LuYTa<sub>2</sub>O<sub>8</sub> (P2) by DFT (PBE) (remark: doubtful) => reciprocal of the direction-averaged inverse hole effective mass 3.106 mₑ
LiInO<sub>2</sub> (P4/nmm) by GW (G₀W₀@PBEsol) => calculated smallest valence-to-conduction band gap at the same k-point 2.643 eV
PbVO<sub>2</sub>Se (P4/mmm), on the lattice of PbZrO2Se by DFT (PBE) => D(E) averaged from about 0.2 eV below to about 0.2 eV above E<sub>F</sub> 0.420 states/eV per atom, DOS spin polarization near E<sub>F</sub> 93.51 %, largest single-site spin moment (m<sub>max</sub>) 1.147 Bohr magnetons
B2 MgAu (Pm-3m), at 5 GPa by r²SCAN+D3(BJ) => mean atomic volume 16.4 A^3/atom [experiment: MgAu (Pm-3m) at ambient pressure: volume 17.31 Å³/atom (diffraction)]
CdMgGe<sub>2</sub>O<sub>6</sub> (R3) by DFT (PBE) => CBM effective mass 0.25 mₑ
Mg<sub>10</sub>TlIn (C2), -3.6% biaxial strain in the (001) plane, other dimensions held by PET-MAD-S 1.6 (machine-learned potential) => total energy per atom referenced to zero strain 18.01 meV atom⁻¹, mean in-plane normal stress in the tension-positive convention -3.779 GPa
Ga<sub>2</sub>AlSb<sub>3</sub> (I-4m2), -3% biaxial strain in the (001) plane by DFT (PBEsol) => mean atomic volume 27.9 A^3/atom
NbSeTe, sheet, +2% biaxial strain in its plane by DFT (PBEsol) => mean NN distance 2.652 angstrom, geometric thickness (center to center of the outermost atoms) 3.821 angstrom, shortest Nb nearest-neighbour distance 2.576 angstrom, distance from Nb to its farthest first-shell neighbor 2.814 angstrom
Mo<sub>3</sub>Sb<sub>2</sub> (R-3m) by revTPSS => mean atomic volume 19.1 A^3/atom
SnSiO<sub>4</sub> (P2), +1.6% biaxial strain in the (100) plane, other dimensions held by MACE-MPA-0 (machine-learned potential) => total energy per atom referenced to zero strain 1.722 meV atom⁻¹, mean in-plane normal stress in the tension-positive convention 1.133 GPa
Ge3Si2C (I-4m2) by SevenNet-l3i5 (machine-learned potential) => formation energy per atom 0.37 eV per atom
TaNb<sub>2</sub>B<sub>2</sub> (P4/mbm), +4.5% biaxial strain in the (001) plane by PET-OMAD-S (machine-learned potential) => total energy per atom referenced to zero strain 65.60 meV atom⁻¹, mean in-plane normal stress in the tension-positive convention 17.91 GPa
YNbO<sub>4</sub> (P-4m2) by HSE06 hybrid DFT => calculated bandgap energy 3.16 eV [experiment: YNbO4 (C2/c): optical gap 4.3 eV (luminescence excitation spectrum)]
In2GaAlSb4 (Cm) by PET-MAD-S 1.6 (machine-learned potential) => modulus of rigidity (Hill average) 23.49 GPa, Young's modulus (Voigt–Reuss–Hill average) 60.02 GPa
TiS<sub>2</sub> (P-3m1), -3% biaxial strain in the (0001) plane by DFT (PBEsol) => D(E) averaged from about 0.2 eV below to about 0.2 eV above E<sub>F</sub> 0.239 states/eV per atom, average Fermi velocity 4.340 10⁵ m/s
Ni<sub>2</sub>GaSb (Pmn2<sub>1</sub>), +3.6% biaxial strain in the (001) plane, other dimensions held by r2SCAN meta-GGA => D(E) averaged from about 0.2 eV below to about 0.2 eV above E<sub>F</sub> 0.329 states/eV per atom
SnSi2CGe2 (I-4m2) by AM05 => calculated bandgap energy 0.00 eV
CdPdAl<sub>2</sub> (Fm-3m) by DFT (PBEsol) => D(E) averaged from about 0.2 eV below to about 0.2 eV above E<sub>F</sub> 0.526 states/eV per atom, average Fermi velocity 7.080 10⁵ m/s
Cd2SeTe (P-4m2) by DFT (PBEsol) => formation energy per atom -0.46 eV per atom
ThV<sub>2</sub>H<sub>2</sub> (P6/mmm) by DFT (PBEsol) (remark: without LO-TO splitting) => highest phonon wavenumber at q = 0 (without LO–TO splitting) 1038 cm-1
TaVN<sub>2</sub> (P-6) by TPSS (remark: doubtful: it includes the strain energy of another functional's geometry) => formation energy per atom -1.05 eV per atom
V<sub>2</sub>CO<sub>2</sub>, free-standing 2D crystal by BLYP => D(E) averaged from about 0.2 eV below to about 0.2 eV above E<sub>F</sub> 0.637 states/eV per atom, DOS spin polarization near E<sub>F</sub> 56.66 %, largest single-site spin moment (m<sub>max</sub>) 0.885 Bohr magnetons
TiWO5 (Pm), +2% biaxial strain in the (001) plane by PET-OMat-S (machine-learned potential) => total energy per atom referenced to zero strain 14.18 meV atom⁻¹, mean in-plane normal stress in the tension-positive convention 8.915 GPa
LiInW2O8 (C2/c), +1.5% shear strain between [100] and [010] by HSE06@PBE => calculated bandgap energy 4.90 eV